How well do first-principles methods describe C6H8BaO10S2 (P-1)?

Volume. Calculations give 10.55 Å³/atom with r²SCAN+rVV10. Measurements give 10.71 Å³/atom (193 K, diffraction).